monoclinic BaBe(AsO4)F(010) (Cc) was studied in r2SCAN+rVV10, where its E_vac − E_CBM (semilocal DFT) equals 2.41 eV and its E_vac − E_VBM (semilocal DFT) equals 7.85 eV.

cubic lead(II) chloride(111) (Fm-3m) was studied in r2SCAN+rVV10 (remark: about 0.5 eV less on a face of like energy), where its E_vac − E_CBM (semilocal DFT) equals 3.82 eV and its E_vac − E_VBM (semilocal DFT) equals 7.57 eV.

monoclinic CoNbO4(110) (C2/m) was studied in r2SCAN+rVV10, where its E_vac − E_CBM (semilocal DFT) equals 5.24 eV and its E_vac − E_VBM (semilocal DFT) equals 6.40 eV.

Within r2SCAN+rVV10, triclinic ScSeS(011) (P-1) is found to have an E_vac − E_CBM (semilocal DFT) of 4.71 eV and an E_vac − E_VBM (semilocal DFT) of 5.89 eV.

orthorhombic Sm4O4Se3(100) (Amm2) was studied in r2SCAN+rVV10 (remark: a learned potential puts a cut that couldn't be used 0.13 J/m² lower; 4f levels left out), where its E_vac − E_CBM (semilocal DFT) equals 3.38 eV and its E_vac − E_VBM (semilocal DFT) equals 5.00 eV.

zinc telluride(110) was studied in r2SCAN+rVV10, where its E_vac − E_CBM (semilocal DFT) equals 3.56 eV and its E_vac − E_VBM (semilocal DFT) equals 5.37 eV. Experimentally, it has an ionisation energy of 5.75 eV ((110) face). Experimentally, ZnTe (cubic, F-43m) has an electron affinity of 3.5 eV.

Within r2SCAN+rVV10, a (001)-oriented surface of monoclinic Zn2(BO3)(OH) (P21) (remark: about 1.3 eV less on a face of like energy) is found to have an E_vac − E_CBM (semilocal DFT) of 3.56 eV and an E_vac − E_VBM (semilocal DFT) of 7.12 eV.

Within r²SCAN, the (010) surface of InAlN2 (Pmc21) is found to have an E_vac − E_CBM (semilocal DFT) of 3.65 eV and an E_vac − E_VBM (semilocal DFT) of 5.48 eV.

cubic perovskite PTO(100) was studied in r2SCAN+rVV10 (remark: the crystal distorts in a learned potential), where its E_vac − E_CBM (semilocal DFT) equals 3.59 eV and its E_vac − E_VBM (semilocal DFT) equals 5.49 eV. When PbTiO3 (P4mm) is measured, the ionisation energy is 6.9 eV (valence band maximum relative to vacuum).

monoclinic SiSeS(100) (P21/c) was studied in r2SCAN+rVV10, where its E_vac − E_CBM (semilocal DFT) equals 3.42 eV and its E_vac − E_VBM (semilocal DFT) equals 6.35 eV.

Within r2SCAN+rVV10, CsGaS2-mC16(010) is found to have an E_vac − E_CBM (semilocal DFT) of 1.25 eV and an E_vac − E_VBM (semilocal DFT) of 5.04 eV.

Within r2SCAN+rVV10, rhombohedral HgCd4Te5(11-20) (R3m) is found to have an E_vac − E_CBM (semilocal DFT) of 4.59 eV and an E_vac − E_VBM (semilocal DFT) of 5.29 eV.